Calculated properties

r2SCAN predicts that MnZn4Se5 in Cm, No. 8 has a computed largest energy gap near the Fermi level of 0.927 eV and a computed E_LUMO − E_HOMO of 0.927 eV.
PBEsol gives the neutral point defect v_Al (site 3 of 3) in ScAl3O6 in R3, No. 146 (periodic cell with 40 atoms) a mean outward relaxation of the nearest neighbours around the defect of 0.170 Å and a greatest distance moved by any host atom of 0.217 Å.
PW91 predicts that B2 YZn has a cell volume per atom of 22.8 Å^3/atom. In experiments on YZn (Pm-3m), the volume is 22.56 Å³/atom (diffraction).
PBE gives the (11-20) surface plane of PbSnSSe in R3m, No. 160 (12.8 Å thick film) an ionization potential of 4.52 eV.
PBE+D3(BJ) predicts that InGaSeS in P3m1 has an E_f of -0.57 eV atom⁻¹.
PBE+D3(BJ) gives a neutral H interstitial in HfTe2 in P-3m1 (27-atom cell) a greatest distance moved by any host atom of 0.295 Å.
PBE gives the point defect Cl_O (next to 4 La) in La2Zr2O7 in Fd-3m, No. 227 (substitution level 1/28) a computed largest energy gap near the Fermi level of 3.492 eV and a computed E_LUMO − E_HOMO of 0.371 eV.
RPBE gives the (11-20) surface of InAlAsBi in R3m (15.6 Å film) an ionization potential of 4.29 eV.
LDA predicts that rock-salt CaTe in Fm-3m, No. 225 has a bulk modulus K of 45 GPa. Measurements on it find a bulk modulus of 42 GPa (rock-salt).
LAK predicts that the neutral point defect O_i in RuGe in Pm-3m, No. 221 (in the ruthenium-rich limit, using a cell of 32 atoms) (remark: doubtful: it includes the strain energy of another functional's geometry) has an E_form of 2.14 eV.
LAK gives Si2GeN4 in P1 a computed largest energy gap near the Fermi level of 4.765 eV and a computed E_LUMO − E_HOMO of 4.765 eV.
PBEsol gives L11 NiCu a D(E) averaged from about 0.2 eV below to about 0.2 eV above E_F of 0.904 states/eV per atom and an average band velocity magnitude at E_F of 3.328 10⁵ m/s.